DFT results

compound, symmetry, case, functional, remark, result, measured
AuCu5Sn6, P-3m1, +0.75% uniaxial deformation along [0001], optB86b-vdW, -, D(E) averaged from about 0.4 eV below to about 0.4 eV above E_F 0.330 states/eV per atom, -
VMn3O8, R-3m, +1.5% uniaxial deformation along [11-20], LDA, -, D(E) averaged from about 0.4 eV below to about 0.4 eV above E_F 0.356 states/eV per atom; maximum local spin moment 2.728 μ_B, -
ordered W0.5Mo0.5GeSi, Cm, "-3% equibiaxial strain in (010), other strain components zero", BLYP, -, D(E) averaged from about 0.4 eV below to about 0.4 eV above E_F 0.170 states/eV per atom, -
Ni7AuIn4, P-6m2, at 4 GPa, PBE, -, D(E) averaged from about 0.4 eV below to about 0.4 eV above E_F 0.663 states/eV per atom, -
NbMo7N8, P3m1, -2% uniaxial deformation along [0001], PBE, -, D(E) averaged from about 0.4 eV below to about 0.4 eV above E_F 0.428 states/eV per atom; strain energy 7.746 meV atom⁻¹; axial stress under uniaxial loading (tensile positive) -11.86 GPa, -
Gd2EuO3, Imm2, +1.5% uniaxial strain along [100], PBE, -, D(E) averaged from about 0.4 eV below to about 0.4 eV above E_F 0.672 states/eV per atom; maximum local spin moment 6.588 μ_B; strain energy 1.351 meV atom⁻¹; axial stress under uniaxial loading (tensile positive) 1.489 GPa, -
PdNi6Cu2Sn3, P-3m1, -, PBE, -, D(E) averaged from about 0.4 eV below to about 0.4 eV above E_F 0.567 states/eV per atom, -
ordered Hf1.5Ti0.5NbN3, C2/m, -, TPSS, -, D(E) averaged from about 0.4 eV below to about 0.4 eV above E_F 0.355 states/eV per atom, -
Ti2IrNiSi2, Pmn2_1, -, LDA, -, D(E) averaged from about 0.4 eV below to about 0.4 eV above E_F 0.654 states/eV per atom, -
W2Mo2BP, P21, +0.5% uniaxial strain along [100], r²SCAN, -, D(E) averaged from about 0.4 eV below to about 0.4 eV above E_F 0.493 states/eV per atom; strain energy 0.406 meV atom⁻¹; axial stress under uniaxial loading (tensile positive) 1.850 GPa, -
TiCo2PdSi8, P4/mmm, -, PBEsol, -, D(E) averaged from about 0.4 eV below to about 0.4 eV above E_F 0.328 states/eV per atom, -
ScTiN2, P4/mmm, -, PBEsol, -, D(E) averaged from about 0.4 eV below to about 0.4 eV above E_F 0.276 states/eV per atom, -
Co3RuSi8, Pmmm, -, LDA, -, D(E) averaged from about 0.4 eV below to about 0.4 eV above E_F 0.419 states/eV per atom, -
Hf2TiN3, C2/c, -, WC, -, D(E) averaged from about 0.4 eV below to about 0.4 eV above E_F 0.372 states/eV per atom, -
delta-niobium mononitride, -, -, r²SCAN, -, D(E) averaged from about 0.4 eV below to about 0.4 eV above E_F 0.453 states/eV per atom; VRH shear modulus G 132.0 GPa; Hill-averaged Young's modulus 348.8 GPa; c11 492.6 GPa; c12 320.5 GPa; c13 159.6 GPa, "shear modulus = 165 GPa (Voigt average of elastic constants measured by neutron scattering), Young's modulus = 400 GPa (sound velocity), C11 = 608 GPa (295 K, neutron scattering), C12 = 134 GPa (295 K, neutron scattering)"
NbMo3Se8, P-6m2, -, GFN1-xTB (tight binding), doubtful: it relaxed to a cell whose proportions differ from the given one's by over 8%, D(E) averaged from about 0.4 eV below to about 0.4 eV above E_F 0.285 states/eV per atom, -